Simulation summary

Formula, Symmetry, System, Functional, Remark, Result, experiment
Mg2Sc6N, Fm-3m, -, GGA-PBEsol, doubtful, electron-phonon coupling constant λ 0.150; electrons' mean free path at 300 K 6.752 nm, -
Mg2CdHgSe4, Pm, "+1.5% biaxial strain in the (100) plane, other dimensions held", GGA-PBEsol, without LO-TO splitting, highest zone-center phonon 285 cm-1, -
wolframite indium orthotantalate, -, -, HSE, -, computed smallest direct gap 5.486 eV, -
K2YBiSe4, P2/m, -, PET-OMat-S (machine-learned potential), -, elastic Debye temperature 223.0 K, -
Ba3As2P4N8O6, P-1, +2.4% uniaxial strain parallel to [001], GGA-PBEsol, -, volume 13.7 Å³/atom, -
La2AsTe, C2/m, -, N12, -, volume 30.6 Å³/atom, -
LaAg2Al2, I4/mmm, +2% uniaxial strain parallel to [110], r²SCAN, -, computed band gap 0.00 eV, -
SrGeBr6, Fm-3m, -, PET-MAD-S 1.6 (machine-learned potential), without LO-TO splitting, highest zone-center phonon 210 cm-1, -
Zr6ScGa2C3, C2/m, -, r²SCAN, -, formation energy -0.70 eV/atom, -
W2MoSi, Ama2, -, HSE, -, computed band gap 0.00 eV, -
LaAgCdSb2, P3m1, -, r²SCAN, -, formation energy -0.67 eV/atom, -
HfCr2SiC4, P3m1, -, optPBE-vdW, -, computed band gap 0.00 eV, -
Al3BP3As, Pmm2, ε_biax = -0.75% in the (001) plane, optB86b-vdW, -, "energy relative to the unstrained cell 1.017 meV/atom; mean in-plane stress, positive in tension -1.152 GPa", -
Rb2TiCl2Br4, C2/m, -, r²SCAN, -, computed smallest direct gap 1.892 eV, -
Be2Cd2STe3, Pmm2, lattice parameters set to Be2Hg2STe3 values, r²SCAN, -, computed smallest direct gap 1.532 eV, -
monoclinic H2CdO2, -, ε_biax = +1% in the (001) plane, r²SCAN, without LO-TO splitting, highest zone-center phonon 3774 cm-1, "unstrained H2CdO2 (P-3m1): highest zone-centre phonon 3607 cm⁻¹ (powder, infrared absorption)"
Al2S3, Pbcn, on the lattice of Ga2S3, GW (G0W0 from r2SCAN), -, computed band gap 3.85 eV, "unstrained Al2S3 (α, P61): band gap 4.1 eV (300 K)"
Ba2MnTeO6, Fm-3m, ε_biax = +1.5% in the (001) plane, r²SCAN, not the ground state, lowest optical phonon at the zone centre (negative if imaginary) 99.32 cm⁻¹, -
ZnGaAlS2O2, C2, +1% biaxial strain in the (001) plane, MGGAC, -, computed smallest direct gap 2.516 eV, -
rock-salt ZrC, Fm-3m, +1% uniaxial strain along [111], GGA-PBEsol, without LO-TO splitting, highest zone-center phonon 443 cm-1, "unstrained ZrC (Fm-3m): zone-centre TO phonon 13 THz (zone-centre optical mode, TO and LO not distinguished)"
Ni2Cu2Al, I4/mmm, -, GGA-PBEsol, -, formation energy -0.27 eV/atom, -
CsMgAuS2, Cmme, -, GGA-PBEsol, -, static dielectric constant 10.8, -
ordered InP0.8Sb0.2, I-4m2, ε_biax = -1% in the (001) plane, GGA-PBEsol, -, computed band gap 0.00 eV, -
CaYGe2, Amm2, -, GGA-PBEsol, -, Poisson's ratio (Hill average) 0.214; longitudinal speed of sound in a polycrystal 5.159 km/s; transverse speed of sound in a polycrystal 3.113 km/s; elastic Debye temperature 361.5 K, -